First-principles data

* Ba₂ZnO₂BrCl (space group Cm, no. 8): PBEsol formation energy -2.29 eV/atom
* SiS₂ (space group I4/mcm, no. 140): r²SCAN formation energy 0.30 eV/atom [observed: SiS2 (Ibam): formation enthalpy -250 kJ/mol, or -0.88 eV/atom (298 K, thermochemical tables)]
* Ta₅NbS₆ (space group P-31m, no. 162): PET-OMat-S (machine-learned potential) formation energy -0.74 eV/atom
* PtMo₂S₃Se₃ (space group P3m1, no. 156): SCAN+rVV10 formation energy -0.50 eV/atom
* Ba₃SeTe₂ (space group P-3m1, no. 164): r²SCAN formation energy -2.20 eV/atom
* Mo₄ZnInC₂ (space group P-6m2, no. 187): LDA formation energy -0.08 eV/atom
* GaBAsSb (space group Pmm2, no. 25): PBEsol formation energy 0.18 eV/atom
* ScCu₂Si₂ (space group I4/mmm, no. 139): SCAN formation energy -0.54 eV/atom
* VMoWS₄ (space group Cm, no. 8): r²SCAN (remark: not the ground state) formation energy -0.91 eV/atom
* Ag₂CuIn (space group F-43m, no. 216): PBEsol formation energy 0.02 eV/atom
* MnSn₄ (space group Im-3m, no. 229): MACE-MPA-0 (machine-learned potential) formation energy 0.07 eV/atom
* HfZrGeP (space group R3m): r²SCAN formation energy -1.03 eV/atom